Cu2HgSnS4 in I-42m (P = 4 GPa) was studied in PET-OMAD-S (machine-learned potential), where its average volume per atom equals 20 A^3/atom.
Within PBEsol, manganese aluminum in P4/mmm is found to have an average volume per atom of 13 A^3/atom.
Within rev-vdW-DF2, SnSi2C3 in P3m1 is found to have an average volume per atom of 13 A^3/atom.
Within PBEsol, Mg4NiPtS8 in C2/m (+0.8% uniaxial strain along [100]) is found to have an average volume per atom of 19 A^3/atom.
CuGaTi2O6 in R3 was studied in MACE-MPA-0 (machine-learned potential), where its average volume per atom equals 11 A^3/atom.
C7H3F2N in P2_1/m (P = 4 GPa) was studied in PET-OMAD-S+D3(BJ) (machine-learned potential), where its average volume per atom equals 9 A^3/atom. Experiment gives C7H3F2N (P21/m) at ambient pressure a volume of 11.80 Å³/atom (172 K, diffraction).
SrNiPb2 in Cmcm (P = 3 GPa) was studied in PET-OMAD-S (machine-learned potential), where its average volume per atom equals 25 A^3/atom.
Within r2SCAN, SrAuAs in P-6m2 ((0001) plane strained biaxially by +1.2%) is found to have an average volume per atom of 25 A^3/atom.
Within HSE06, PbAg2GeO4 in I222 is found to have an average volume per atom of 15 A^3/atom.
Within PBEsol, Ba3W2N6 in I4/mmm is found to have an average volume per atom of 16 A^3/atom.
Cr3IrN in Pm-3m was studied in PBEsol, where its average volume per atom equals 11 A^3/atom.
YNi4Si6 in I-42m was studied in r2SCAN, where its average volume per atom equals 14 A^3/atom.
Sc5RuAg4 in P4/mmm was studied in PBEsol, where its average volume per atom equals 19 A^3/atom.
simple cubic arsenic was studied in r2SCAN+D3(BJ), where its average volume per atom equals 20 A^3/atom. In the lab, As (R-3m) shows a volume of 21.53 Å³/atom (diffraction).
Within PBEsol, Lu2OS2 in P2_1/c (P = 5 GPa) is found to have an average volume per atom of 17 A^3/atom.
Within r2SCAN, Mn2PtCu8 in C2/m (remark: not the ground state) is found to have an average volume per atom of 13 A^3/atom.
alpha′-Ag3In was studied in r2SCAN, where its average volume per atom equals 18 A^3/atom. Experiment gives it a volume of 17.79 Å³/atom (diffraction).
dicesium oxide in R-3m was studied in SevenNet-0 (machine-learned potential), where its average volume per atom equals 40 A^3/atom.
Hg3ZnSe4 in Amm2 (+1.5% biaxial strain in the (100) plane) was studied in PBEsol, where its average volume per atom equals 28 A^3/atom.
As4Te5 in P21/m (at 1 GPa) was studied in r2SCAN+D3(BJ), where its average volume per atom equals 31 A^3/atom.
Within PBEsol, CoPtNi2Si4 in I4mm is found to have an average volume per atom of 12 A^3/atom.
beta-As2Te3 in R-3m (+2.25% biaxial strain in the (0001) plane) was studied in PET-OMat-S+D3(BJ) (machine-learned potential), where its average volume per atom equals 28 A^3/atom. In experiments on unstrained As2Te3 (C2/m), the volume is 28.25 Å³/atom (diffraction).
ordered Mg0.25Cd0.25Zn0.5O in Pmm2 was studied in HSE06, where its average volume per atom equals 13 A^3/atom.
Ag2Mo2O7 in P-1 (-2% biaxial strain in the (100) plane) was studied in r2SCAN+rVV10, where its average volume per atom equals 13 A^3/atom. In the lab, unstrained Ag2Mo2O7 (P-1) shows a volume of 13.37 Å³/atom (diffraction).
Within PBEsol, ordered Ga0.5Al0.5P0.5As0.5 in Pmm2 ((001) plane strained biaxially by -1%) is found to have an average volume per atom of 21 A^3/atom.
Hf6PtSn in P-3 was studied in r2SCAN, where its average volume per atom equals 20 A^3/atom.
Within MACE-MPA-0 (machine-learned potential), MnRh2Ga in I4/mmm is found to have an average volume per atom of 14 A^3/atom.
Within PBEsol, In4Al2N3Sb3 in P3m1 is found to have an average volume per atom of 20 A^3/atom.
Within TPSS, TaSiC2 in Pmm2 is found to have an average volume per atom of 12 A^3/atom.
Within r2SCAN, yttrium orthoscandate in Pmn2_1 is found to have an average volume per atom of 12 A^3/atom.
Rh2CoPb in I4/mmm was studied in PET-OMat-S (machine-learned potential), where its average volume per atom equals 16 A^3/atom.
Within EAM (force field), Fe2CoPt3 in Cmmm (at 5 GPa) is found to have an average volume per atom of 13 A^3/atom.